| Formula | Space group | Case | experiment | Functional | Remark | Result |
|---|---|---|---|---|---|---|
| Hg2Cd2S3Se | Pmm2 | - | - | HSE06 | - | onset of strong absorption (10 per μm) 2.757 eV; reflectance at 589 nm 18.73 %; refractive index at 589 nm 2.498; extinction coefficient at 589 nm 0.245; refractive index at 193 nm 2.563; extinction coefficient at 193 nm 1.359 |
| Ru5Ga3 | Cmmm | - | - | PBEsol | - | net moment 0.25 μB per atom |
| Ta | Fd-3m | - | Ta (P-421m): volume 18.41 Å³/atom (diffraction) | BEEF-vdW | - | volume 18.9 Å³ per atom |
| Ba3Sn2Ge2 | Immm | - | - | r2SCAN | - | density 5.458 g/cm³; mean distance to the nearest neighbour 3.095 Å; lattice constant a 4.446 Å; lattice constant b 5.209 Å; lattice constant c 20.88 Å; mean distance from the Sn site to its 3 nearest neighbours 2.830 Å |
| CoPt3Al12 | P4/mmm | (001) in-plane biaxial strain of -0.75% | - | MS1 | - | volume 14.4 Å³ per atom |
| Cs2AgAuCl6 | I4/mmm | +2.4% uniaxial strain along [001] | - | rSCAN | - | hole mass (harmonic mean over directions) 0.378 m_e |
| TiTe (titanium monotelluride) | P-6m2 | - | TiTe (P63/mmc): volume 20.34 Å³/atom (diffraction) | OFR2 | - | volume 20.8 Å³ per atom |
| InAlB2Sb4 | I-42m | - | - | HSE06 | - | calculated band gap 0.22 eV |
| D022 TaPd3 | I4/mmm | +2.4% strain applied along the [100] axis | - | rSCAN | - | density of states within about 0.2 eV of the Fermi level 0.358 states/eV per atom; mean Fermi velocity 5.379 10⁵ m/s |
| CsHgNO3Cl2 | P63/mmc | under biaxial strain of +1% in the (10-10) plane, other dimensions fixed | - | PBEsol | - | mean electron mass 1.01 electron masses |
| GaSnBi2 | Fm-3m | - | - | AM05 | doubtful | mean Fermi velocity 9.910 10⁵ m/s |
| Ta2NbMo3 | R-3m | lattice parameters set to Hf2NbMo3 values | - | LDA (VWN)+SOC | - | density of states within about 0.2 eV of the Fermi level 0.849 states/eV per atom |
| YUBi2 | P4/mmm | - | - | r2SCAN | - | energy of formation -0.77 eV per atom |
| CrCu2 | I4/mmm | - | - | PBEsol+SOC | - | density of states within about 0.4 eV of the Fermi level 0.658 states/eV per atom; largest spin moment on one atom 3.035 μB; largest orbital moment on one atom, in size 0.016 μB |
| Kr (krypton) | Fm-3m | under an applied pressure of 4 GPa | Kr (solid, Fm-3m) at ambient pressure: refractive index 1.346 (at 546.1 nm, solid at the triple point) | LDA | - | onset of strong absorption (10 per μm) 8.123 eV; reflectance at 589 nm 7.199 %; refractive index at 589 nm 1.733; extinction coefficient at 589 nm 0.000; refractive index at 193 nm 1.961; extinction coefficient at 193 nm 0.000 |
| AsSb2S4 | R-3m | - | - | LDA | doubtful: it includes the strain energy of another functional's geometry | energy of formation -0.27 eV per atom |
| Bi2Te3O10 | C2/c | -2.25% biaxial strain in the (001) plane | - | r2SCAN | - | mean electron mass 2.13 electron masses |
| Zn3CuSe4 | P-43m | - | - | mBEEF | - | energy of formation -0.54 eV per atom |
| Pt2NiCuAl6 | P3m1 | lattice parameters set to Pt2NiAgAl6 values | - | optB88-vdW | - | density of states within about 0.2 eV of the Fermi level 0.203 states/eV per atom |
| Rh2NiCuAl4 | Amm2 | on the lattice of Co2NiCuAl4 | - | LDA | - | density of states within about 0.2 eV of the Fermi level 0.358 states/eV per atom |
| Ag2InBiI6 | R3 | - | - | r2SCAN | - | volume 41.4 Å³ per atom |
| Sb6MoO12 | R-3 | - | - | HSE06 | - | calculated smallest direct gap 3.136 eV; shear modulus (Hill average) 9.74 GPa; Young's modulus (Hill average) 23.30 GPa; elastic constant C11 18.02 GPa; elastic constant C12 5.19 GPa; elastic constant C13 3.83 GPa |
| GeCu2O4 | C2/c | (110) in-plane biaxial strain of -1% | - | r2SCAN | - | volume 10.7 Å³ per atom |
| Y2MnCuSi4 | Amm2 | - | - | PET-OMat-S (machine-learned potential) | - | volume 17.0 Å³ per atom |